Formula & Space group & System & Method & Remark & Mean atomic volume [Å³ per atom] & observed \\
\hline
LuGaAl2O6 & R3 & - & MACE-MPA-0 (machine-learned potential) & - & 10 & - \\
BaSrF4 & P4/mmm & - & PET-MAD-S 1.6 (machine-learned potential) & - & 18 & - \\
Al2PAs & R3m & -1.5% axial strain in the [0001] direction & DFT (PBE) & - & 22 & - \\
ZnNi2O4 & Fd-3m & +3.6% biaxial strain in the (111) plane & MACE-MPA-0 (machine-learned potential) & - & 11 & - \\
ZrTi3O8 (zirconium titanium oxide) & C2/m & biaxial ε_∥ = +2%, (001) plane & rigid-ion Morse (force field) & - & 11 & - \\
Cd3B2Ge3C2 & P-6m2 & under 6 GPa & r2SCAN meta-GGA & - & 15 & - \\
Zn4SiGe3N8 & P1 & -1.2% axial strain in the [010] direction & r2SCAN+D3(BJ) & - & 11 & - \\
B20 RuSi & - & +1.5% axial strain in the [111] direction & vdW-DF-cx & - & 13 & - \\
CsGdGeS4 & P212121 & - & PBE+U & - & 29 & - \\
AgCuTcCl6 (silver copper technetium chloride) & R3 & - & DFT-LDA & - & 20 & - \\
BaCaSn2O6 (barium calcium tin oxide) & Amm2 & - & rigid-ion Morse (force field) & - & 14 & - \\
WTiO4 & Cmmm & +2% biaxial strain in the (010) plane & PET-OMat-S (machine-learned potential) & doubtful: it relaxed to a cell whose proportions differ from the given one's by over 8% & 12 & - \\
Cu & Fm-3m & - & LAK & - & 12 & volume = 11.60 Å³/atom (diffraction) \\
1T-SnSe2 & P-3m1 & - & PBE+rVV10L & - & 27 & volume = 25.64 Å³/atom (diffraction) \\
Sr2HgGa2O6 & R-3m & - & DFT (PBEsol) & - & 16 & - \\
Cs2SrV4O12 (cesium strontium vanadium oxide) & P4/mmm & - & SevenNet-0 (machine-learned potential) & - & 20 & volume = 18.40 Å³/atom (diffraction) \\
Sn2SiGeO8 & Imm2 & - & r2SCAN meta-GGA & - & 10 & - \\
In2AlP2As & Cm & -2% uniaxial strain along [010] & DFT (PBEsol) & - & 24 & - \\
B2 NiMn & Pm-3m & - & MEAM (force field) & - & 12 & volume = 13.23 Å³/atom (diffraction) \\
intermetallic YMn6Sn6 & P6/mmm & +1.2% axial strain in the [0001] direction & SevenNet-l3i5 (machine-learned potential) & - & 18 & - \\
GdCo9Ge4 (gadolinium cobalt germanide) & I4/mcm & - & PBE+U & - & 13 & - \\
vacancy-ordered double perovskite Cs2TiCl6 & - & under 4.5 GPa & DFT (PBE) & - & 26 & Cs2TiCl6 (Fm-3m) at ambient pressure: volume = 29.64 Å³/atom (diffraction) \\
Ir2Cl3Br3 & Pm & - & PBE+D3(BJ) & - & 26 & - \\
La3AgSiS7 & P63 & - & SevenNet-l3i5 (machine-learned potential) & - & 23 & volume = 22.67 Å³/atom (293 K, diffraction) \\